First-principles data

| Crystal | Symmetry | Case | Functional | Remark | Result | observed |
|---|---|---|---|---|---|---|
| Sr2MgPd4Sb3 | P-4m2 | +1.2% biaxial strain in the (100) plane | r²SCAN | - | lattice constant c 10.95 Å; density ρ 7.107 g cm⁻³; average nearest-neighbor distance 2.825 Å; shortest Pd–neighbor distance in the first coordination shell 2.649 Å; first-shell Pd bond distance (max.) 2.711 Å; ε⊥ (normal to the (100) plane) -0.951 % | - |
| Sc5PSe4 | #87 | under uniaxial strain of -0.8% in the [100] direction | r²SCAN | - | lattice constant c 5.431 Å; density ρ 4.714 g cm⁻³; average nearest-neighbor distance 2.621 Å; shortest Sc–neighbor distance in the first coordination shell 2.519 Å; first-shell Sc bond distance (max.) 2.897 Å; ⟨ε⊥⟩ 0.170 % | - |
| stillwellite-type PbBPO5 | - | -1.2% (10-10) biaxial strain | r²SCAN | - | lattice constant c 6.797 Å; density ρ 5.828 g cm⁻³; average nearest-neighbor distance 1.615 Å; shortest P–neighbor distance in the first coordination shell 1.502 Å; first-shell P bond distance (max.) 1.580 Å; ε⊥ (normal to the (10-10) plane) 0.939 % | unstrained PbBPO5 (P3121): a = 6.91, c = 6.871 Å (X-ray diffraction) |
| CaK2Se2 | #164 | +1.6% (10-10) biaxial strain | HSE06 | - | lattice constant c 8.272 Å; density ρ 2.825 g cm⁻³; average nearest-neighbor distance 3.087 Å; shortest Ca–neighbor distance in the first coordination shell 3.102 Å; first-shell Ca bond distance (max.) 3.187 Å; ε⊥ (normal to the (10-10) plane) -1.391 % | - |
| Pu2Rh2In | P4/mbm | +2.4% uniaxial strain along [100] | PBEsol | - | lattice constant c 3.632 Å; density ρ 13.26 g cm⁻³; average nearest-neighbor distance 2.782 Å; shortest Pu–neighbor distance in the first coordination shell 2.759 Å; first-shell Pu bond distance (max.) 2.958 Å; ⟨ε⊥⟩ -0.927 % | - |
| Ti5Ru3 | #123 | +0.8% (100) biaxial strain | r²SCAN | - | lattice constant c 12.77 Å; density ρ 7.447 g cm⁻³; average nearest-neighbor distance 2.652 Å; shortest Ru–neighbor distance in the first coordination shell 2.647 Å; first-shell Ru bond distance (max.) 2.670 Å; ε⊥ (normal to the (100) plane) -0.401 % | - |
| SeO2 | #26 | -2% (010) biaxial strain | HSE06+D3 | doubtful: two programs disagree under rev-vdW-DF2 | lattice constant c 7.647 Å | - |
| HfPd2In | #123 | under uniaxial strain of +1.5% in the [100] direction | r²SCAN | - | lattice constant c 6.365 Å; density ρ 11.57 g cm⁻³; average nearest-neighbor distance 2.834 Å; shortest In–neighbor distance in the first coordination shell 2.948 Å; first-shell In bond distance (max.) 3.417 Å; ⟨ε⊥⟩ -0.596 % | - |
| gray As | - | - | r²SCAN+D3(BJ) | doubtful | lattice constant c 10.65 Å | a = 3.76, c = 10.457 Å (78 K, diffraction) |
| TiFe2Al | #123 | -0.75% (100) biaxial strain | PBEsol | - | lattice constant c 5.676 Å; density ρ 6.529 g cm⁻³; average nearest-neighbor distance 2.487 Å; shortest Fe–neighbor distance in the first coordination shell 2.486 Å; first-shell Fe bond distance (max.) 2.491 Å; ε⊥ (normal to the (100) plane) 0.595 % | - |
| KSmSe2 | #166 | under uniaxial strain of -2% in the [11-20] direction | PBEsol | - | lattice constant c 22.60 Å; density ρ 4.910 g cm⁻³; average nearest-neighbor distance 3.000 Å; shortest K–neighbor distance in the first coordination shell 3.290 Å; first-shell K bond distance (max.) 3.304 Å; ⟨ε⊥⟩ 0.632 % | - |
| MoMn2Al5 | #139 | under uniaxial strain of -3% in the [100] direction | r²SCAN | - | lattice constant c 15.63 Å; density ρ 5.045 g cm⁻³; average nearest-neighbor distance 2.613 Å; shortest Al–neighbor distance in the first coordination shell 2.590 Å; first-shell Al bond distance (max.) 2.858 Å; ⟨ε⊥⟩ 1.087 % | - |
| NbSe2 | #194 | under uniaxial strain of +1.5% in the [1-100] direction | r²SCAN+D3(BJ) | - | lattice constant c 24.87 Å; density ρ 6.358 g cm⁻³; average nearest-neighbor distance 2.597 Å; shortest Nb–neighbor distance in the first coordination shell 2.596 Å; first-shell Nb bond distance (max.) 2.610 Å; ⟨ε⊥⟩ -0.334 % | unstrained NbSe2 (4H, P63/mmc): a = 3.44, c = 25.24 Å (phase reported at Nb excess x 0.05-0.17); unstrained NbSe2 (hexagonal, P63/mmc): density 6.3 g/cm³ (298 K) |
| Hf3Ru4Zn | #166 | - | PBEsol | doubtful | lattice constant c 21.68 Å | - |
| Au4B | #166 | -0.8% (0001) biaxial strain | r²SCAN | doubtful | lattice constant c 15.51 Å | - |
| BaRhIrSn2 | #119 | -1.2% (100) biaxial strain | r²SCAN | - | lattice constant c 11.88 Å; density ρ 9.330 g cm⁻³; average nearest-neighbor distance 2.795 Å; shortest Ir–neighbor distance in the first coordination shell 2.603 Å; first-shell Ir bond distance (max.) 2.619 Å; ε⊥ (normal to the (100) plane) 0.930 % | - |
| D022 Pd3In | - | under uniaxial strain of +3% in the [100] direction | r²SCAN | - | lattice constant c 7.365 Å; density ρ 11.14 g cm⁻³; average nearest-neighbor distance 2.765 Å; shortest Pd–neighbor distance in the first coordination shell 2.763 Å; first-shell Pd bond distance (max.) 2.965 Å; ⟨ε⊥⟩ -1.119 % | unstrained Pd3In (I4/mmm): a = 4.1, c = 7.476 Å |
| ordered Si0.5Ge0.5 | #187 | +1.5% (10-10) biaxial strain | HSE06 | - | lattice constant c 13.03 Å; density ρ 3.834 g cm⁻³; average nearest-neighbor distance 2.400 Å; shortest Ge–neighbor distance in the first coordination shell 2.402 Å; first-shell Ge bond distance (max.) 2.506 Å; ε⊥ (normal to the (10-10) plane) -0.620 % | - |
| Mn2B | I4/mcm | +1.5% uniaxial strain along [100] | r²SCAN | - | lattice constant c 4.053 Å; density ρ 7.761 g cm⁻³; average nearest-neighbor distance 2.108 Å; shortest B–neighbor distance in the first coordination shell 2.027 Å; first-shell B bond distance (max.) 2.162 Å; ⟨ε⊥⟩ -0.443 % | unstrained Mn2B (CuAl2 type, I4/mcm): density 7.2 g/cm³ (directly measured, not X-ray, direct density measurement); unstrained Mn2B (tetragonal, I4/mcm): a = 5.149, c = 4.209 Å |
| MoRh6Ga | #123 | under uniaxial strain of +2.4% in the [100] direction | r²SCAN | - | lattice constant c 3.765 Å; density ρ 11.57 g cm⁻³; average nearest-neighbor distance 2.680 Å; shortest Rh–neighbor distance in the first coordination shell 2.668 Å; first-shell Rh bond distance (max.) 2.815 Å; ⟨ε⊥⟩ -0.599 % | - |
| Ta8Ru | #139 | -3% (100) biaxial strain | r²SCAN | - | lattice constant c 3.151 Å; density ρ 16.77 g cm⁻³; average nearest-neighbor distance 2.785 Å; shortest Ta–neighbor distance in the first coordination shell 2.766 Å; first-shell Ta bond distance (max.) 3.447 Å; ε⊥ (normal to the (100) plane) 3.512 % | - |
| Ag5PdAl9 | #146 | +1.2% (10-10) biaxial strain | r²SCAN | - | lattice constant c 16.09 Å; density ρ 5.616 g cm⁻³; average nearest-neighbor distance 2.571 Å; shortest Ag–neighbor distance in the first coordination shell 2.570 Å; first-shell Ag bond distance (max.) 3.169 Å; ε⊥ (normal to the (10-10) plane) -1.049 % | - |
| ordered PtS1.25Te0.75 | #6 | - | r²SCAN+D3(BJ) | doubtful | lattice constant c 10.36 Å | - |
| Ba2SeH2 | #139 | under uniaxial strain of +1.6% in the [100] direction | HSE06 | - | lattice constant c 13.76 Å; density ρ 4.834 g cm⁻³; average nearest-neighbor distance 2.806 Å; shortest Ba–neighbor distance in the first coordination shell 2.630 Å; first-shell Ba bond distance (max.) 2.645 Å; ⟨ε⊥⟩ -0.274 % | - |